Mo3VTe8 (P-6m2), ε_biax = +3% in the (0001) plane, all other strains zero | rev-vdW-DF2 | largest single-site spin moment (m_max): 0.922 Bohr magnetons | E_strain: 19.53 meV/atom | mean biaxial stress (tension positive): 3.948 GPa
MgZn2O3 (P-3m1) | DFT-PBE | density: 5.635 g/cc | average nearest-neighbor distance: 2.144 angstrom
Cu2Sc2S3Se (C2) | GLLB-SC | CBM effective mass: 1.00 m₀
RuNiAl2 (P4/mmm), -0.8% axial strain in the [001] direction | DFT-PBE | average transverse strain: 0.224 %
In4PAsSb2 (R3m), -1.5% biaxial strain in the (0001) plane | DFT-PBE | volume per atom: 31 Å3/atom
LiAgH2O2 (Pma2) | HSE06@PBE | calculated minimum direct band gap: 3.394 eV
half-Heusler HfNiSi | DFT-PBE | directionally averaged hole effective mass (harmonic mean): 0.651 m₀
Sn3Ge3As8 (R-3m), at a pressure of 0.5 GPa | DFT-r2SCAN | length of lattice vector a: 7.933 angstrom | c-axis length: 18.76 angstrom | density: 5.715 g/cc | average nearest-neighbor distance: 2.561 angstrom | distance from germanium to the closest atom in its first coordination shell: 2.471 angstrom | longest Ge–X distance (X = first-shell neighbor): 2.625 angstrom
Ti5CoSb2 (I4/mcm), biaxially strained by -1.5% in the (100) plane | DFT-PBE | average DOS within approximately ±0.4 eV of the Fermi level: 1.249 states/eV per atom | E_strain: 4.994 meV/atom | mean biaxial stress (tension positive): -3.273 GPa
La2PbHfO6 (P4/mmm) | MACE-MPA-0 (machine-learned potential) (remark: without LO-TO splitting) | highest phonon wavenumber at q = 0 (without LO–TO splitting): 735 cm^-1
Ti2AlN (P63/mmc) | PBEsol+SOC (remark: doubtful: it includes the strain energy of another functional's geometry) | enthalpy of formation: -1.3 eV per atom
w-boron nitride (P63mc) | DFT-r2SCAN | minimum optical phonon frequency ω_min at the Γ point (imaginary modes negative): 487.4 cm^-1 | direction-averaged optical dielectric constant: 4.461 | directionally averaged long-wavelength refractive index: 2.112 | ne − no: 0.035 [expt.: BN (hexagonal layered (hBN), P63/mmc): size of the birefringence 0.9 (single crystal, at 250 nm, optically negative, imaging spectroscopic ellipsometry); BN (phase not stated): refractive index 2.117 (at 589 nm, cation coordination 4, mean if anisotropic); BN (zincblende, F-43m): electronic permittivity 4.5]
SrVS3 (P63/mmc) | DFT-PBE | calculated band gap: 0.0 eV
TaNbV2O10 (P4) | SevenNet-0 (machine-learned potential) | minimum optical phonon frequency ω_min at the Γ point (imaginary modes negative): 48.85 cm^-1
Sc4InN5 (I4/mmm) | SevenNet-l3i5+D3(BJ) (machine-learned potential) (remark: without LO-TO splitting) | highest phonon wavenumber at q = 0 (without LO–TO splitting): 594 cm^-1
19H-silicon carbide, biaxially strained by +1% in the (10-10) plane | SevenNet-0 (machine-learned potential) | volume per atom: 11 Å3/atom [expt.: unstrained SiC (P3m1): volume 10.34 Å³/atom (diffraction)]
La7Ni3 (P63mc), biaxially strained by +2% in the (10-10) plane | DFT-PBE | c-axis length: 6.622 angstrom | density: 6.505 g/cc | average nearest-neighbor distance: 2.864 angstrom | distance from lanthanum to the closest atom in its first coordination shell: 2.808 angstrom | longest La–X distance (X = first-shell neighbor): 3.175 angstrom | εzz (z normal to the (10-10) plane): -2.016 % [expt.: unstrained La7Ni3 (P63mc): a = 10.143, c = 6.468 Å (polycrystal, 295 K, powder X-ray diffraction)]
2H-tin(IV) sulfide, ε_biax = -2.4% in the (0001) plane, all other strains zero | GW (G0W0@PBE) | calculated minimum direct band gap: 2.743 eV [expt.: unstrained SnS2 (P-3m1): smallest direct gap 2.88 eV (optical measurement)]
InBP2 (R3m), -3.6% biaxial strain in the (0001) plane | DFT-PBE | εzz (z normal to the (0001) plane): 2.006 %
Sc2Fe17C3 (R-3m), -1.2% uniaxial strain along [0001] | SevenNet-l3i5 (machine-learned potential) | volume per atom: 11 Å3/atom
Mn2BiCl (P4mm) | rev-vdW-DF2 | net spin moment: 0.0 μ_B/atom
MgSnO2 (Imma), -2.4% axial strain in the [010] direction | HSE06@PBE | calculated band gap: 2.2 eV
CrPCl, freestanding sheet | WC | net spin moment: 0.7 μ_B/atom
Fe2GaSb (P21), biaxially strained by -0.8% in the (001) plane | DFT-PBE | average DOS within approximately ±0.2 eV of the Fermi level: 0.950 states/eV per atom | spin polarisation in the vicinity of the Fermi level: -52.35 % | largest single-site spin moment (m_max): 1.816 Bohr magnetons | E_strain: 1.228 meV/atom | mean biaxial stress (tension positive): -1.496 GPa
TiSi4C5 (R3m) | DFT (LDA) | K0: 217 GPa
Sn2PbSi (R3m) | DFT-PBE | volume per atom: 34 Å3/atom
La5Pb3 (P63/mcm) | DFT-r2SCAN | minimum optical phonon frequency ω_min at the Γ point (imaginary modes negative): 11.79 cm^-1
BaPbCrNbO6 (F-43m) | PET-OMat-S (machine-learned potential) | minimum optical phonon frequency ω_min at the Γ point (imaginary modes negative): -36.50 cm^-1
ZrGe2SiO8 (Cmmm) | DFT-PBEsol (remark: without LO-TO splitting) | highest phonon wavenumber at q = 0 (without LO–TO splitting): 841 cm^-1
MnVAsSb (P3m1), at a pressure of 6 GPa | DFT-PBE | average DOS within approximately ±0.2 eV of the Fermi level: 0.838 states/eV per atom | average vF: 2.310 10⁵ m/s | spin polarisation in the vicinity of the Fermi level: -20.09 % | largest single-site spin moment (m_max): 2.501 Bohr magnetons
InGaO3 (R3c), +1.5% axial strain in the [0001] direction | DFT-PBEsol | E_strain: 1.481 meV/atom | uniaxial stress (+ tensile, − compressive): 2.869 GPa
GeSSe, sheet, -1.5% biaxial strain in its plane | DFT-HSE06 (remark: doubtful: the k-mesh, or the interpolation on it, may be too coarse) | calculated minimum direct band gap: 1.338 eV